Lattice constant c: calculated and measured

mixed-valence perovskite CsAuBr3. Calculations give 10.93 Å with DFT-LDA, 11.27 Å with GGA-PBEsol, 11.49 Å with r²SCAN, 11.71 Å with PBE0 and 11.79 Å with GGA-PBE. Experiment gives 11.308 Å (tetragonal distorted perovskite, powder X-ray diffraction).

K4MnBr6 (R-3c). Calculations give 15.61 Å with r²SCAN and 15.74 Å with HSE. In the lab it is 15.53 Å (K4CdCl6 type, X-ray powder diffraction).

ThRhGa (P-62m). Calculations give 4.093 Å with r²SCAN. In the lab it is 4.044 Å (Fe2P type).

La3CoGaS7 (P63). Calculations give 6.162 Å with HSE. Measurements give 6.007 Å (powder XRD) and 6.008 Å (173 K, X-ray diffraction).

B6As (R-3m). Calculations give 11.85 Å with GGA-PBEsol, 11.92 Å with GGA-PBE and 11.9 Å with r²SCAN. Measurements give 11.892 Å (rhombohedral, hexagonal axes), 11.894 Å (rhombohedral, alpha-boron related, hexagonal setting, powder X-ray diffraction) and 11.93 Å (rhombohedral).

LuMo6S8 (R-3). Calculations give 11.13 Å with DFT-LDA. In the lab it is 11.15 Å (rhombohedral, hexagonal axes).

PrAu2Si2 (I4/mmm). Calculations give 10.25 Å with GGA-PBEsol. Measurements give 10.19 Å (diffraction).

CsFe2As2 (I4/mmm). Calculations give 15.17 Å with GGA-PBEsol. In the lab it is 15.13 Å (ThCr2Si2-type tetragonal, single crystal, X-ray diffraction), 15.1 Å (single crystal, single-crystal diffraction) and 15.14 Å (tetragonal ThCr2Si2 type, single crystal, 300 K, four-circle X-ray diffraction).